Crystal & Symmetry & Case & expt. & Theory & Computed band gap E_g [eV] \\
\hline
cadmium sulphide (CdS) & #59 & (010) surface, 12.7 Å film & bulk CdS (phase not stated): band gap = 2.5 eV (macroscopic crystal) & HSE06 & 2.48 \\
orthorhombic zirconium molybdate & - & - & - & TM & 3.27 \\
Ge1 La1 Mg2 Sn1 & - & film, in (100) orientation,, about 9 Å thick, with Al for the outermost Mg & - & r2SCAN & 0.00 \\
Ag2 B1 Ga1 S4 & #82 & (100) surface, 5.5 Å film & - & r2SCAN & 1.86 \\
As1 Ca1 O8 P1 Zr1 & #8 & - & - & LDA & 3.35 \\
calcium nitride hydride (Ca2NH) & #166 & (11-20) surface, 7.1 Å film & - & HISS & 2.14 \\
Cu2 Mg1 Pt1 Sc4 & #166 & (10-10) surface, 6.7 Å film & - & r2SCAN+D3(BJ)-ATM & 0.00 \\
stannite copper cadmium germanium sulfide & - & (100) surface, 10.9 Å film & bulk Cu2CdGeS4 (orthorhombic wurtzite-like, Pmn21): band gap = 2.05 eV (quoted from earlier experiment) & HSE06 & 1.66 \\
Fe1 In1 Ti2 & #2 & - & - & HSE03 & 0.00 \\
Cr1 La1 N4 Y1 & #11 & - & - & OFR2 & 1.37 \\
ScHfZr6 & Amm2 & - & - & r2SCAN & 0.00 \\
Ti4GeN2O & Amm2 & - & - & HSE06 & 0.00 \\